DFT results

tetragonal YMn2SnSi (space group I4mm, No. 107), +1% strain applied along the [110] axis by DFT (PBEsol) -> cell volume per atom 17.5 Å^3/atom
triclinic C3H5NS2 (space group P-1, No. 2) by HSE06+D3 -> average electron effective mass 3.72 m_0
cubic SnO2 (space group Fd-3m, No. 227) by DFT (PBEsol) -> cell volume per atom 14.9 Å^3/atom; vs expt.: SnO2 (P42/mnm): volume 11.91 Å³/atom (diffraction)
orthorhombic AgC6F5 (space group Cmcm, No. 63), +2.25% [001]/[100] shear strain by PBE0 -> calculated band gap 4.88 eV
rhombohedral Al2HfVN4 (space group R3m, No. 160) by WC (remark: doubtful: it includes the strain energy of another functional's geometry) -> enthalpy of formation -1.58 eV atom⁻¹
rhombohedral B2PSb (space group R3m, No. 160) by DFT (PBEsol) -> cell volume per atom 14.6 Å^3/atom
triclinic C7H5NO5 (space group P-1, No. 2), +1.5% (001) biaxial strain, out-of-plane dimension fixed by r²SCANh -> calculated band gap 3.54 eV
orthorhombic CuAu5In2 (space group Pmm2, No. 25), +1% biaxial strain parallel to (010) by DFT (PBEsol) -> cell volume per atom 17.4 Å^3/atom
trigonal Mg2Al2Se5 (space group P-3m1, No. 164), +4.5% [1-100]/[0001] shear strain by TM -> mh* (harmonic average over directions) 0.687 m_0
tetragonal V8Ru3Pd (space group P4/mmm, No. 123) by PET-OMat-S (machine-learned potential) -> enthalpy of formation -0.24 eV atom⁻¹
PtNi7 (space group P-6m2), +0.5% uniaxial strain along [11-20] by DFT (PBEsol) -> near-Fermi-level density of states (DOS, window half-width ≈ 0.2 eV) 1.897 states/eV per atom, spin polarization around the Fermi energy -79.57 %, maximum local spin moment 0.720 μ_B, total energy per atom referenced to zero strain 0.267 meV per atom, uniaxial stress σ (positive in tension) 1.309 GPa
SrMgPt4Sn2 (space group R-3m) by WC -> near-Fermi-level density of states (DOS, window half-width ≈ 0.2 eV) 0.355 states/eV per atom